Simulation summary

Within PBEsol, h-Al₂Ti is found to have a cell parameter a of 3.902 Å, a b lattice parameter of 12.05 Å, a lattice parameter c of 3.971 Å, a density of 3.621 g/cm³, a mean distance to the closest neighbouring atom of 2.711 Å and a d_min(Ti–first shell) of 2.712 Å. Measurements on Al2Ti (Cmmm) find a = 3.959, b = 12.094 Å (diffraction, on the paper's own axes). Measurements on Al2Ti (I41/amd) find a density of 3.512 g/cm³ (X-ray density).

Al4C2Ge (R3m) (at 12 GPa) was studied in PBEsol, where its N(E) within ~0.2 eV of EF equals 0.356 states/eV per atom.

ZnFeC2O6 (R-3) was studied in r2SCAN+rVV10, where its net spin moment equals 0.40 μ_B/atom.

Ge2SbS2I3 (Cmcm) (at 0.5 GPa) was studied in PBEsol, where its electron effective mass equals 0.21 m0.

CaRbBr₂I (Pmma, orthorhombic) (ε_[001] = -1.2%, uniaxial) was studied in HSE06@PBE, where its computed bandgap equals 4.46 eV.

Within PW91, CaCu5-type lanthanum pentanickel (P6/mmm, hexagonal) (biaxial ε∥ = +0.8%, (0001) plane) is found to have a N(E) within ~0.2 eV of EF of 0.966 states/eV per atom, a spin polarization around the Fermi energy of -33.06 % and a largest single-site spin moment (m_max) of 0.333 μB.

Within RPBE, Sb₂RuAlO₆ (C2/m, monoclinic) (pressure: 12 GPa) is found to have a net spin moment of 0.06 μ_B/atom.

Within r2SCAN, Gd₂SeP (R-3m, rhombohedral) is found to have a mean Fermi speed of 6.288 10⁵ m/s and a largest single-site spin moment (m_max) of 6.810 μB.

Within PBEsol, Co3Al4 (Cm) is found to have an E_f of -0.36 eV per atom.

Ni₃PtSiGe₃ (Pm, monoclinic) (biaxial ε∥ = -3%, (001) plane) was studied in PBE, where its average volume per atom equals 13.9 Å^3/atom.

Within r2SCAN, Si₉Ge₃N₁₆ (P1, triclinic) (biaxial ε∥ = -0.5%, (100) plane) is found to have a computed bandgap of 4.67 eV.

sinoite (disilicon dinitride oxide) was studied in SevenNet-0+D3(BJ) (machine-learned potential), where its average volume per atom equals 11.9 Å^3/atom. Experiment gives it a volume of 11.70 Å³/atom (diffraction).